Computed values

DFT-LDA predicts that monoclinic Ni4Al2BiSb in #6 has a calculated density of 8.909 g/cm³, a nearest-neighbor distance averaged over all atoms of 2.450 angstrom, an average distance from Bi to its 15 nearest neighbors of 3.004 angstrom and an average distance from Sb to its 15 nearest neighbors of 2.982 angstrom. DFT (PBE) predicts that the (11-20) surface plane of rhombohedral ZnSiN2 (zinc silicon nitride) in #166 (8.5 Å film) has a specific surface energy of 1.35 J/m2. DFT (PBE) gives tetragonal ordered Sc0.8Al0.2N in #87 a theoretical energy band gap of 0.24 eV. DFT (PBEsol) gives Ag incorporated on the Cu sublattice (site 1 of 3) in monoclinic ordered Zr0.5Ti0.5Cu in #8 (1 in 12) a unit-cell edge length a of 6.230 angstrom, a b of 8.265 angstrom, a c of 4.955 angstrom, an average bond length at the dopant site (10 nearest neighbors) of 2.773 angstrom and a relative change in volume per atom of 1.597 %. SCAN gives wurtzite Si0.5Ge0.5(10-10) surface (16.9 Å film, hydrogen-capped) a valence band maximum below the vacuum level of 4.49 eV. DFT (PBE) gives neutral antisite As on the Tl sublattice in hexagonal Sr2TlAsI2 in #187 (under +0.75% of biaxial strain in the (0001) plane (on the ordered crystal's own axes), 24-atom cell, from the pure elements) a defect formation enthalpy ΔH_f of 2.47 eV. PBE+D4+U gives the (100) surface plane of tetragonal LaCuOSe (lanthanum copper oxyselenide) in #129 (8.0 Å film) (remark: doubtful: it includes the strain energy of another functional's geometry) a specific surface energy of 1.02 J/m2. DFT (PBEsol) predicts that the (100) surface of FePd2Ni4 in C2/m (4.2 Å film) has a WF of 4.82 eV. DFT-LDA predicts that Ag2AlGaTe4 in I-4 (remark: doubtful: it includes the strain energy of another functional's geometry) has a ΔH_f of -0.24 eV/atom. Experiment gives TaPbS2 (P63/mmc) a band gap of 0 eV (a metal, no gap). DFT-LDA gives TaPbS2 in P63/mmc a theoretical energy band gap of 0.00 eV. HSE06@PBE gives tetragonal In3P2As(100) surface in #119 (6.3 Å film) a theoretical energy band gap of 1.04 eV. PBE0@PBE gives thortveitite-type cadmium diarsenate a theoretical min. direct gap of 4.382 eV. PBE+D3(BJ) gives the neutral Se vacancy (next to 3 Ta) in hexagonal TaWSe4 in #187 (24-atom cell) an average outward relaxation of the first-neighbor shell around the defect of -0.108 angstrom and a greatest distance moved by any host atom of 0.137 angstrom. Experiment gives Al2O3 (R-3c) a volume of 8.49 Å³/atom (diffraction). MACE-MPA-0 (machine-learned potential) gives α-Al2O3 in R-3c an atomic volume of 8.7 A^3/atom. DFT (PBE) gives the neutral Li interstitial in zinc-blende Sn0.5Ge0.5 (32-atom cell) an electronic density of states near the Fermi level (within about 0.4 eV) of 0.130 states/eV per atom. DFT (PBE) predicts that rhombohedral RbLaO2(11-20) surface in #166 (7.5 Å film) has a specific surface energy of 0.66 J/m2. WC predicts that the neutral H interstitial in rhombohedral ordered Sn0.25Ge0.75 in #160 (28-atom cell, Sn-rich) (remark: doubtful: it includes the strain energy of another functional's geometry) has a defect formation enthalpy ΔH_f of 1.10 eV. PET-MAD-S 1.6 (machine-learned potential) gives trigonal SnSi5C6 in #156 an elastic constant C44 of 125.9 GPa. DFT (PBEsol) predicts that the (100) surface of FeCo3 in P2/m (8.4 Å film) has a WF of 4.47 eV. DFT (PBE) gives monoclinic Nb2W5(001) surface in #12 (5.2 Å film) a WF of 3.42 eV. DFT (PBE) predicts that a two-dimensional (2D) nanosheet of As2S3 (arsenious sulfide) has a ΔH_f of -0.13 eV/atom. Experiment gives SiO2 (quartz, P3121) a band gap of 9.0 eV (approximate). PBE0@PBE gives α-cristobalite silicon(IV) oxide in #92 a theoretical energy band gap of 8.29 eV. Stillinger-Weber (force field) gives orthorhombic Hg2ZnTe3 in #44 an atomic volume of 31.8 A^3/atom. PET-MAD-S 1.6+D3(BJ) (machine-learned potential) predicts that beta-disodium disulfide(11-20) surface (6.7 Å film) has a specific surface energy of 0.63 J/m2. r2SCAN+D3(BJ) predicts that monoclinic ordered Hf0.5Zr0.25Ti0.25S2 in #10 has an atomic volume of 21.7 A^3/atom. DFT (PBE) predicts that Mn incorporated on the Cd sublattice in monoclinic ordered Cd0.5Hg0.5S in #8 (under +0.8% of biaxial strain in the (10-10) plane, 25% Mn) has a net spin magnetic moment per cell of 5 μB and a highest spin magnetic moment among all atomic sites of 4.046 μB. PBE+D3(BJ) predicts that the neutral Sb vacancy (next to 4 In) in trigonal In2AlSb2As in #156 (24-atom cell) (remark: doubtful: the moment doesn't fit the electron count, so bands are partly filled on this k-mesh) has a net spin magnetic moment per cell of 0.653 μB and a highest spin magnetic moment among all atomic sites of 0.133 μB. SCAN predicts that the neutral Rh vacancy (site 2 of 2) in monoclinic Rh3IrO8 in #12 (24-atom cell) has an electronic density of states near the Fermi level (within about 0.4 eV) of 0.641 states/eV per atom. DFT-LDA predicts that a two-dimensional (2D) nanosheet of skippenite (Bi2Se2Te) (3 layers) has an energy of cleavage of 0.29 J/m2. DFT (PBE) gives a two-dimensional (2D) nanosheet of orthorhombic CrAlO2Cl2 in #25 (2 layers) a net magnetization of 0.50 Bohr magnetons per atom. Experiment gives NaF (Fm-3m) a volume of 12.44 Å³/atom (303 K, diffraction). PET-MAD-S 1.6 (machine-learned potential) predicts that rock-salt sodium fluoride in #225 has an atomic volume of 12.1 A^3/atom. DFT (PBEsol) predicts that hexagonal Na3I2Br(11-20) surface in #187 (8.6 Å film) has a valence band maximum below the vacuum level of 6.20 eV.